First-principles data

crystal & symmetry & method & remark & result & experiment \\
\hline
HgZn(SCN)4 & I-4 & r2SCAN shifted to the HSE06 gap & - & static refractive index n(0) 1.95; high-frequency relative permittivity 3.79; n at 589 nm 2.02; Δn (long-wavelength limit) 0.179; optical anisotropy Δn (589 nm) 0.217; Abbe number 17 & - \\
Ti2FePtSb2 & I-42d & DFT (r2SCAN) & - & ΔE(VB1–VB2) 0.00 eV & - \\
La2CoNiC & P4/mmm & DFT (r2SCAN) & - & principal component of the electric field gradient at the lanthanum site -32.7 ×10²¹ V/m²; ηQ(La) 0.15; magnitude of the La quadrupole coupling constant 163 MHz; highest nuclear quadrupole resonance frequency of lanthanum 34.8 MHz; principal component of the electric field gradient at the cobalt site -9.58 ×10²¹ V/m²; ηQ(Co) 0.00 & - \\
PbFCl-type BaIF & - & r2SCAN with spin–orbit coupling & - & VB spin splitting 0.00 meV; VB spin-splitting coefficient α 0.00 eV Å; spin splitting of the conduction band 0.00 meV; spin-splitting parameter α of the conduction band 0.00 eV Å & - \\
BaEr2CoO5 & Pnma & r2SCAN+U & 4f levels left out & E_above_hull 0.0 meV/atom; density 8.38 g/cm³; μ_net without 4f moments 0.00 μB per formula unit & - \\
Tl2ScInO6 & R3 & DFT (r2SCAN) & - & per-atom electron population of the occupied Tl(6s) states 0.8; centre of gravity of the occupied Tl 6s states with respect to the top of the valence band -4.93 eV; per-atom electron population of the occupied Tl(6p) states 0.7; centre of gravity of the occupied Tl 6p states with respect to the top of the valence band -2.46 eV; per-atom electron population of the occupied Sc(3d) states 1.1; centre of gravity of the occupied Sc 3d states with respect to the top of the valence band -2.32 eV & - \\
Y2PtAu & P21/m & DFT (r2SCAN) & - & unscreened free-carrier plasma energy ħω_p 4.00 eV; minimum unscreened plasma energy over polarizations 3.24 eV; lowest plasmon excitation energy 12.17 eV; plasmonic quality factor −ε1/ε2 at 633 nm 0.61; solar absorptance αs (opaque) 40 %; visible light transmission (VLT) through a 10 nm film 44 % & - \\
Sr3Fe2OsO9 & P-3m1 & r2SCAN+U & - & first-neighbor distance r(Os–O) 1.91 angstrom; first-neighbor distance r(Fe–O) 1.92 angstrom; first-neighbor distance r(Sr–O) 2.72 angstrom & - \\
K4MgH6 & P4/mnc & DFT (r2SCAN) & - & volume 19.4 Å³/atom & - \\
YIr3B & Pm-3m & DFT (r2SCAN) & - & imaginary part of the dielectric constant due to interband transitions at 0.5 eV 24; imaginary part of the dielectric constant due to interband transitions at 0.75 eV 19; imaginary part of the dielectric constant due to interband transitions at 1 eV 12; imaginary part of the dielectric constant due to interband transitions at 1.25 eV 14; imaginary part of the dielectric constant due to interband transitions at 1.5 eV 29; imaginary part of the dielectric constant due to interband transitions at 2 eV 14 & - \\
Y2ScCuAl3Ge2 & Amm2 & DFT (r2SCAN) & - & real part of the dielectric function at 633 nm 1.5; ε″(633 nm) 26 & - \\
MgZr6N & P-1 & DFT (r2SCAN) & - & product of resistivity and electron mean free path along the least favourable axis 36.1 ×10⁻¹⁶ Ω m² & - \\
Na2Sr7Al6F34 & C2/m & DFT (r2SCAN) & - & effective mass mn* for electrons 10° away from the c axis 0.53 m_0; effective electron mass in the b direction 0.55 m_0; electron eff. mass (10° off the (100) normal) 0.56 m_0 & - \\
rhombohedral SmOF & - & DFT (r2SCAN) & - & principal component of the electric field gradient at the oxygen site -0.41 ×10²¹ V/m²; ηQ(O) 0.00; magnitude of the O quadrupole coupling constant 0.251 MHz; highest nuclear quadrupole resonance frequency of oxygen 0.075 MHz; principal component of the electric field gradient at the fluorine site 0.86 ×10²¹ V/m²; ηQ(F) 0.00 & - \\
CaLaGa3O7 & P21 & r2SCAN with spin–orbit coupling & - & band gap Eg including spin-orbit coupling (r2SCAN) 3.95 eV & - \\
ScNiP2 & P4/nmm & DFT (r2SCAN) & - & average Sc Bader charge 1.63 e; average Ni Bader charge 0.03 e; average P Bader charge -0.83 e & - \\
MnRh6Ga & P4/mmm & DFT (r2SCAN) & - & Drude plasma energy ħΩ_p 3.83 eV; r.m.s. Fermi speed 3.27 ×10⁵ m/s; figure of merit ρ0λ 12.3 ×10⁻¹⁶ Ω m²; minimum plasma frequency 3.70 eV; Drude plasma energy (maximum over directions) 3.90 eV; ρλ product along the best axis 12.0 ×10⁻¹⁶ Ω m² & - \\
NbMnAs & Pnma & DFT (r2SCAN) & - & Nb 4d partial density of states at the Fermi level per eV per Nb atom 0.72; Mn 3d partial density of states at the Fermi level per eV per Mn atom 0.49; As 4s partial density of states at the Fermi level per eV per As atom 0.013; As 4p partial density of states at the Fermi level per eV per As atom 0.076 & - \\
Li2PbNiO4 & Imma & r2SCAN+U shifted to the HSE06 gap & - & static refractive index n(0) 2.07; high-frequency relative permittivity 4.29; n at 589 nm 2.14; Δn (long-wavelength limit) 0.078; optical anisotropy Δn (589 nm) 0.086; photon energy hν at the 1 per micron onset of direct absorption 3.40 eV & - \\
NiZrSnS3 & Cmcm & r2SCAN+rVV10 & - & real part of the dielectric function at 633 nm 13; ε″(633 nm) 19 & - \\
Sr2Ca3Sb4 & P21/c & r2SCAN+rVV10 & - & bulk modulus B 40 GPa & - \\
Mg3Pd2Ga2 & R-3m & DFT (r2SCAN) & - & per-atom electron population of the occupied Pd(4d) states 9.4; centroid of the occupied Pd 4d PDOS (EF = 0) -3.70 eV; per-atom electron population of the occupied Ga(4s) states 1.4; centroid of the occupied Ga 4s PDOS (EF = 0) -6.64 eV; per-atom electron population of the occupied Ga(4p) states 2.9; centroid of the occupied Ga 4p PDOS (EF = 0) -2.90 eV & - \\
K3Ac(PO4)2 & P21/m & DFT (r2SCAN) & - & formation energy per atom -2.83 eV atom⁻¹ & - \\
LiMnIn2Cl5 & Cmc21 & r2SCAN+U+rVV10 & - & first-neighbor distance r(Li–Cl) 2.31 angstrom; first-neighbor distance r(Mn–Cl) 2.52 angstrom; first-neighbor distance r(In–Cl) 2.98 angstrom & - \\
CsBaBiI6 & P312 & r2SCAN+rVV10 & - & average Cs Bader charge 0.84 e; average Ba Bader charge 1.51 e; average Bi Bader charge 1.24 e; average I Bader charge -0.60 e & - \\
GaSnF5 & C2/c & DFT (r2SCAN) & - & CBM effective mass 1.00 m_0 & - \\
Ni7As2Te & I4/mmm & DFT (r2SCAN) & - & wavelength at the reflectance minimum 470 nm; dip reflectivity R_dip 39 % & - \\
Mg8PtSi2 & C2/m & DFT (r2SCAN) & - & average Mg Bader charge 1.46 e; average Pt Bader charge -4.96 e; average Si Bader charge -3.35 e & - \\
TlMn3S6 & P-3m1 & r2SCAN+rVV10 & - & C_abs/V of a small sphere in water (400–700 nm) 15 μm²/μm³; C_abs/V of a small sphere in water (700–1350 nm) 6.4 μm²/μm³ & - \\
KPbCl3 & Cmcm & r2SCAN+rVV10 & - & centre of gravity of the occupied Cl 3p states with respect to the top of the valence band -1.92 eV & - \\
Sc4CuGaAl2 & R-3m & DFT (r2SCAN) & - & unscreened free-carrier plasma energy ħω_p 3.23 eV; lowest plasmon excitation energy 14.04 eV; solar absorptance αs (opaque) 47 %; visible light transmission (VLT) through a 10 nm film 23 %; width of the energy range where the principal components of Re ε differ in sign 0.00 eV; mean interband ε″ (800–2500 nm) 17 & - \\
K2Cr3O10 & P21/c & DFT (r2SCAN) & - & volume 16.0 Å³/atom & volume 16.40 Å³/atom (diffraction) \\